Simulation summary

When L12 Ni3Pt is calculated with PBE, the average volume per atom is 12.3 Å3/atom. When the hafnium zirconium titanium oxide HfZrTi2O8 (C222, orthorhombic) ((001) in-plane biaxial strain of +3%) is calculated with PW91 (remark: doubtful), the direction-averaged hole mass m_h (harmonic mean) is 3.415 m₀. When the platinum palladium cobalt silicide Pt2PdCoSi4 (Pm, monoclinic) is calculated with PET-OMat-S (machine-learned potential), the isotropic shear modulus μ (Hill approximation) is 72.54 GPa and the VRH Young's modulus is 190.6 GPa. When Pb6Sn2Se3Te5 (Amm2, orthorhombic) ((001) in-plane biaxial strain of -1%) is calculated with LDA, the theoretical bandgap is 0.00 eV. We ran MACE-MPA-0 (machine-learned potential) on CaCu5 intermetallic (F-43m, cubic) and found that its average volume per atom is 14.9 Å3/atom. We ran RPBE on CoAg (R-3m) (no spin) and found that its average volume per atom is 14.7 Å3/atom. When a nanosheet of nickel selenide NiSe (+4% in-plane biaxial strain) is calculated with PBE+SOC, the work function is 4.54 eV. When the hafnium zirconium vanadium telluride Hf2ZrVTe8 (P-3m1, trigonal) is calculated with PBE+D3(BJ), the net magnetization is 0.11 Bohr magnetons per atom. We ran optB88-vdW on anhydrite (CaSO4) (Cmcm, orthorhombic) ((100) in-plane biaxial strain of +1%) and found that its theoretical minimum direct band gap is 6.189 eV. When Al3In intermetallic (I4/mmm, tetragonal) is calculated with PBEsol, the average volume per atom is 18.6 Å3/atom. We ran PBE on B1 LaS ((001) in-plane biaxial strain of -1%) and found that its density is 5.692 g/cc, its mean nearest-neighbour (NN) spacing is 2.910 Å, its shortest La–neighbor distance in the first coordination shell is 2.910 Å, its d_max from La to its first coordination shell is 2.946 Å and its strain perpendicular to the (001) plane is 0.234 %. In the lab, unstrained LaS (cubic, Fm-3m) shows a density of 5.75 g/cm³. When güggenite (MgCu2O3) ((001) in-plane biaxial strain of -3%) is calculated with CHGNet 0.3.0 (machine-learned potential), the average volume per atom is 10.1 Å3/atom. As measured, unstrained MgCu2O3 (Pmmn) has a volume of 9.94 Å³/atom (diffraction).